BaMgZnBi2 (space group P2/m) by r²SCAN → mean atomic volume 32.7 Å3/atom
Fe3F8 (space group C2/m) by r2SCAN+U → mean atomic volume 13.1 Å3/atom
Cs2Fe2O3Se (space group P-6m2) by r²SCAN → mean atomic volume 23.8 Å3/atom
spinel SnGe2N4 by r²SCAN → mean atomic volume 11.0 Å3/atom
CaTiSiO5 (calcium titanium silicate) (space group C2/c) by GGA-PBE → mean atomic volume 11.8 Å3/atom [expt.: volume 11.43 Å³/atom (diffraction)]
Na2CaCdSb2 (space group Pmc2_1) by r2SCAN+rVV10 → mean atomic volume 27.5 Å3/atom
AgVO3 (space group C2/c) by GGA-PBE → mean atomic volume 16.1 Å3/atom [expt.: volume 14.08 Å³/atom (diffraction)]
ZnGaAlTe4 (space group I-4) by r2SCAN+rVV10 → mean atomic volume 30.1 Å3/atom